| Crystal | Space group | Case | Functional | Remark | Computed bandgap [eV] | experimental value |
|---|---|---|---|---|---|---|
| VGe2 | P6222 | - | hybrid DFT (HSE06) | - | 0.00 | - |
| Zr4Cu | C2/m | - | DFT (PBEsol) | - | 0.00 | - |
| Rb2KCu3Bi2 | R-3m | keeping the Rb2KCu3Sb2 lattice | r2SCAN+D3(BJ) | - | 1.43 | - |
| Sr2SnH8 | C2/m | - | B3LYP | - | 3.67 | - |
| MnW3Co8 | P-4m2 | on the lattice of NbW3Co8 | HSE12 | - | 0.00 | - |
| ScTaO4 | P21212 | - | DD-r2SCANH | - | 5.35 | - |
| IrPt4Al5 | P4/mmm | - | DFT (r2SCAN) | - | 0.00 | - |
| Ag2Al2S3Te | C2 | +0.8% uniaxial deformation along [001] | evGW0@r2SCAN | - | 2.90 | - |
| Pb3SnSeTe2S | Pmm2 | +1.6% biaxial (001) strain at constant perpendicular cell length | hybrid DFT (HSE06) | - | 0.57 | - |
| SiI3F | Pnma | at 4.5 GPa | B3PW91 | - | 4.16 | - |
| Ca2Rh3Zn | R-3m | +2% uniaxial deformation along [0001] | SCAN | - | 0.00 | - |
| Hf6CdBi2 | P-62m | - | hybrid DFT (HSE06) | - | 0.00 | - |
| Lu2AlNbO7 | Cm | - | HSEsol | - | 5.69 | - |
| CaLa2CoO6 | R-3 | - | DFT (r2SCAN) | - | 0.00 | - |
| Pt5SnSb | P4/mmm | - | hybrid DFT (HSE06) | - | 0.00 | - |
| ZrP2O6H2 | P-3m1 | -1.6% equibiaxial strain in (0001) | HSE06+D3 | - | 6.37 | - |
| Ti8NiCd3 | P4/mmm | - | DFT (LDA) | - | 0.00 | - |
| In3AlSb4 | P2/m | +2.4% shear deformation between [100] and [010] | DFT (r2SCAN) | - | 0.00 | - |
| ZnHg2STe2 | P3m1 | - | HSE12s | - | 0.15 | - |
| WN2 | R-3m | - | HSE03 | - | 0.00 | - |
| CClF3 | Cmc21 | pressure: 4 GPa | HSE06+D3 | - | 8.80 | - |
| Sr2SnO4 | P42/ncm | +3.6% equibiaxial strain in (001) | LC-ωPBE | - | 9.64 | unstrained Sr2SnO4 (Cmce): optical gap = 4.6 eV (roughly, at an unstated temperature, by optical absorption) |
| BiGa2AlN4 | Fmm2 | - | DFT (PBEsol) | doubtful: it relaxed to a cell whose proportions differ from the given one's by over 8% | 0.03 | - |
| AgLiWO4 | C2 | C2 order | hybrid DFT (HSE06) | - | 1.10 | - |